Computed values

Pt2CoPdNi4Si4 in #25 was studied in r2SCAN meta-GGA, where its near-Fermi-level density of states (DOS, window half-width ≈ 0.4 eV) equals 0.333 states/eV per atom and its ΔE vs. I4mm order equals -8.639 meV per atom. Fe4Pt6CoNi in P4/mmm (at 2 GPa) was studied in DFT (PBEsol), where its cell volume per atom equals 13 Å^3/atom. Within HSE06 hybrid DFT, HgZn4S2Te3 in #8 (under biaxial strain of -2.25% in the (001) plane) is found to have a calculated smallest direct gap of 1.464 eV, an energy relative to the unstrained structure of 7.577 meV per atom and an average of the two in-plane principal stresses (tension taken as positive) of -1.986 GPa. Within r2SCAN meta-GGA, Li3AsSSe3 in #8 is found to have a cell volume per atom of 23 Å^3/atom. Within HSE06 hybrid DFT, gamma-germanium telluride in #62 (under an applied pressure of 1 GPa) (remark: doubtful: the cell's symmetry or starting geometry may have kept it from a lower structure) is found to have a calculated E_g of 0.3 eV. Experimentally, GeTe (R3m) at ambient pressure has an optical gap of 0.8 eV (crystalline, approximate absorption edge, probably Burstein-shifted above the true gap). C22H24Te4 in #2 was studied in DFT-LDA, where its harmonic mean of the directional hole effective masses equals 3.466 m_0. Within DFT (PBEsol), K2CaTa2O7 in #139 is found to have a Debye temperature derived from elastic moduli of 441.5 K. P4Te3S3 in Cm was studied in HSE06+D3(BJ), where its calculated smallest direct gap equals 1.003 eV. LaMoO4 in C2/c was studied in r2SCAN meta-GGA, where its ΔH_f equals -2.9 eV per atom. Within r2SCAN meta-GGA, Nb2BiS6 in #12 (under biaxial strain of -0.5% in the (001) plane) is found to have a unit-cell edge length a of 11.54 angstrom, a b of 4.802 angstrom, a length of lattice vector c of 8.430 angstrom, a ρ of 4.620 g/cm3, a nearest-neighbor distance averaged over all atoms of 2.452 angstrom and a smallest first-neighbour distance of niobium of 2.394 angstrom. SiO2 (silica) in #40 (under an applied pressure of 12 GPa) was studied in r2SCAN meta-GGA, where its calculated smallest direct gap equals 7.250 eV. Experiment gives SiO2 (P42/mnm) at ambient pressure an optical gap of 8.75 eV (single crystal, 290 K, optical absorption threshold). Within HISS, Fe7Pb in I4/mmm is found to have a near-Fermi-level density of states (DOS, window half-width ≈ 0.2 eV) of 0.330 states/eV per atom, a spin polarization around the Fermi energy of -30.58 % and a maximum local spin moment of 3.211 μB. In3S4 in P-43m was studied in PET-OMat-S (machine-learned potential) (remark: without LO-TO splitting), where its top zone-centre optical mode equals 251 cm^-1. Within PET-OMAD-S (machine-learned potential), Lu2Ge2Te7 in #12 is found to have a ΔH_f of -0.3 eV per atom. Ba4SrO5 in #87 was studied in rSCAN, where its cell volume per atom equals 20 Å^3/atom. Within r2SCAN meta-GGA, VPO5 in P42/mbc (+2% uniaxial strain along [001]) is found to have a cell volume per atom of 13 Å^3/atom. Experimentally, unstrained VPO5 (Pnma) has a volume of 11.87 Å³/atom (diffraction). Within PBEsol+DMFT, Pt2Co5Cu in #65 is found to have a long-time d-shell moment in the paramagnet (maximum over sites) of 0.970 μB, a largest instantaneous d-shell magnetic moment of 1.683 μB and a mass enhancement factor of 2.397. Within rev-vdW-DF2, SnAsS3 in #12 is found to have an electron effective mass of 0.23 m_0. SrCaFeN2 in #12 was studied in r2SCAN meta-GGA, where its magnetic moment equals 0.0 μ_B/atom. ZrMoNi2Si4 in P4mm was studied in HSE12, where its calculated E_g equals 0.0 eV. HoCoC in #131 was studied in DFT (PBEsol), where its calculated E_g equals 0.0 eV. TaNb2Cr2N5 in Imm2 (at 10 GPa) was studied in DFT (PBEsol), where its near-Fermi-level density of states (DOS, window half-width ≈ 0.2 eV) equals 0.485 states/eV per atom, its spin polarization around the Fermi energy equals 14.66 % and its maximum local spin moment equals 2.089 μB. Nb2Se3 in #11 (under +1.5% shear between [001] and [010]) was studied in MS-PBEl, where its calculated E_g equals 0.0 eV. Experimentally, unstrained Nb2Se3 (P21/m) has a band gap of 0 eV (a metal, no gap). Within optPBE-vdW, Na2OsCl6 in #148 (under biaxial strain of -0.5% in the (0001) plane) is found to have a cell volume per atom of 24 Å^3/atom.